According to r2SCAN+rVV10, Cs₃CdCl₅ in I4/mcm has a volume per atom of 34.4 Å³/atom. At the r2SCAN+D4 level, Ho(IO₃)₃ in P2₁/c shows a volume per atom of 17.1 Å³/atom. According to r²SCAN, Ba₂TbTaO₆ in I4/m has a volume per atom of 15.2 Å³/atom. According to r2SCAN+rVV10, Mg₃AsN in Cmcm has a volume per atom of 15.4 Å³/atom. At the r²SCAN level, Sr7Ge2Te2S7 in Pmn21 shows a volume per atom of 27.6 Å³/atom. At the r2SCAN+rVV10 level, B2O3 in P41212 shows a volume per atom of 13.7 Å³/atom. Experimentally, B2O3 (P3121) has a volume of 9.05 Å³/atom (diffraction). According to r²SCAN, Na₅TaSi₂O₉ in P4mm has a volume per atom of 13.1 Å³/atom. According to r²SCAN, AcGe3 in P63/mmc has a volume per atom of 23.6 Å³/atom. According to r2SCAN+rVV10, K₃Cu₄S₄ in P2/m has a volume per atom of 21.0 Å³/atom. At the B3LYP level, KLiO in P6₃/mmc shows a volume per atom of 14.0 Å³/atom. According to HSE06, Rb₂Pd₃S₄ in Fddd has a volume per atom of 25.5 Å³/atom. At the r2SCAN+rVV10 level, NaHgSbSe₃ in P2₁3 shows a volume per atom of 30.6 Å³/atom.